First-principles data

crystal  symmetry  theory  remark  result  observed
Sr2TiMoO6  Fm-3m  DFT-HSE06  -  mean atomic volume 12 A^3/atom  -
cubic Mg3Sc2Si3O12  Ia-3d  DFT-r2SCAN  -  ΔHf -3.2 eV/atom  -
Na2Sr2W3O12  R32  DFT-HSE06  -  ΔHf -2.4 eV/atom  -
rhombohedral CaIr2O4  R-3m  r²SCAN+rVV10  -  total magnetic moment per atom 0.0 Bohr magnetons per atom  -
ScTi3N5  Cm  the RPA on formation and cohesion (on PBEsol's orbitals)  from hcp Ti  ΔEf^RPA -1.50 eV/atom  -
AuSeBr  P21/m  HSE06+D3  -  mean atomic volume 24 A^3/atom  AuSeBr (Pnma): volume = 25.44 Å³/atom (diffraction)
orthorhombic K2PdBi2  Cmcm  r²SCAN+rVV10  -  elastic shear modulus 11 GPa; E 27 GPa  -
paraelectric hexagonal YGaO3  -  DFT-r2SCAN  -  density ρ 5.55 g/cc; decomposition energy (negative if stable) 56 meV per atom; cohesive energy 6.07 eV/atom  -
SrGeTeO6  P312  DFT-HSE06  -  calculated E_gap 5.1 eV  -
LiNbO3-type magnesium metastannate  -  DFT-HSE06  -  calculated E_gap 4.2 eV  MgSnO3 (phase not stated): optical gap = 3.38 eV (film, direct allowed, spray-deposited from 1:1 Mg:Sn solution, annealed at 500 C, Tauc plot)
tetragonal Rb3RhO4  I4/mmm  DFT-r2SCAN  -  mean atomic volume 20 A^3/atom  -
triclinic K2COS2·2H2O  P1  G₀W₀@HSE06  -  minimum direct energy gap Eg from HSE06-based G₀W₀ 5.82 eV; difference between the lowest direct and fundamental band gaps (E_dir − Eg) from G₀W₀ on top of HSE06 0.00 eV  -